Calculated properties

Calculations on tetragonal KAg2PS4 (I-42m, no. 121) with BLYP yield a V/N of 25 Å³/atom. As measured, it has a volume of 22.56 Å³/atom (diffraction).
With RPBE, we obtain for Sr3Cr2O8 (R-3m) a V/N of 15 Å³/atom. In the lab, it shows a volume of 13.89 Å³/atom (diffraction).